- trogtalite (CoSe₂), +2% uniaxial deformation along [111]: DFT (PBE) calculated E_gap 0.00 eV; vs measured: unstrained CoSe2 (pyrite, Pa-3): band gap = 0 eV (a metal, no gap)
- As₂La₄O₃ [P6̄m2, hexagonal]: DFT (PBE) mass density 6.051 g/cm^3, average nearest-neighbor distance 2.595 angstrom, unit-cell parameter a 7.650 angstrom, unit cell dimension c 4.080 angstrom, ⟨d⟩ from the As site to its 6 NNs 3.007 angstrom
- BiGeSbTe₄, two-dimensional crystal, strained +0.5% along both in-plane axes: DFT (PBEsol) (remark: doubtful) CBM depth below vacuum 4.88 eV
- Ge₂SbV [P3m1, trigonal]: r2SCAN+D3(BJ) unit-cell parameter a 3.913 angstrom, unit cell dimension c 20.41 angstrom, mass density 5.854 g/cm^3, average nearest-neighbor distance 2.560 angstrom
- BaCaNb₂O₆ [P4/mmm, tetragonal], -3% (001) biaxial strain: PET-OMat-S (machine-learned potential) mean atomic volume 13.2 Å³ per atom
- C₂NTa₃V₃ [P3, trigonal]: DFT (PBEsol) mean atomic volume 12.0 Å³ per atom
- HfO₄Ti [P2/c, monoclinic]: MACE-MPA-0 (machine-learned potential) mean atomic volume 11.3 Å³ per atom
- gray tin (Sn): GFN1-xTB (tight binding) mean atomic volume 34.4 Å³ per atom; vs measured: volume = 34.19 Å³/atom (diffraction)